Computed values

- cubic K2Sn2O3, (111)-plane biaxial strain: +0.8%: DFT-PBEsol calculated Eg 1.11 eV
- h-BN (P63/mmc), +3% uniaxial strain along [1-100], other dimensions held: HSE06@PBE calculated Eg 4.64 eV [experiment: unstrained BN (hexagonal, P63/mmc): band gap = 6.0 eV]
- Bi2SbGaTe6 (Cm, #8), (100)-plane biaxial strain: +0.5%: DFT (LDA) calculated Eg 0.00 eV
- V3ReS6Se2 (P3m1, #156), in the Mo3ReS6Se2 lattice: vdW-DF-cx calculated Eg 0.00 eV
- Sr2ZrSnS6 (P-3m1), at 4.5 GPa: hybrid DFT (HSE06) calculated Eg 0.98 eV
- SnPt2SSe5, 2D sheet, uniaxially strained in-plane by +0.5%, normal to a shortest lattice vector: DFT-PBE (remark: doubtful: the k-points may have missed a band edge, or a crossing of bands) calculated Eg 1.00 eV
- KNb4O5F (P4/mmm, #123): WC calculated Eg 0.00 eV
- TiO2 (P42/nmc, #137): DFT-PBE calculated Eg 2.50 eV [experiment: TiO2 (anatase, I41/amd): band gap = 3.2 eV]